| crystal | space group | system | experiment | theory | result |
|---|---|---|---|---|---|
| AgLiO | I4/mmm | - | - | HSE06 hybrid DFT | bulk modulus in HSE06 68.9 GPa; shear modulus in HSE06 25 GPa; Young's modulus in HSE06 67 GPa |
| InAsS3 | Cmc21 | - | - | G0W0 with spin-orbit coupling | computed band gap 1.52 eV |
| Co4Fe3Ge2 | P-3m1 | - | - | r2SCAN meta-GGA | largest atomic moment 3.06 μB; magnetisation 1.62 T; size of the spin polarisation at Fermi level 41 %; lead of parallel spins over the best other order 103 meV per magnetic atom |
| cubic spinel In2CdO4 | - | - | volume = 13.75 Å³/atom (diffraction) | r2SCAN meta-GGA | volume 13.9 Å³/atom |
| Al2Zn3S6 | R3 | - | - | r2SCAN meta-GGA | formation energy -1.10 eV/atom |
| TcVHf | Imma | (301) surface plane | - | r2SCAN meta-GGA | work function 3.73 eV |
| MoP4 | C2/c | - | - | r2SCAN meta-GGA | shear modulus 105 GPa; Young's modulus 253 GPa |
| Al2Na2TeS3 | C2 | - | - | derived from r2SCAN and from the RPA on the volume (on PBEsol's orbitals) | shrinkage by the RPA 0.8 % |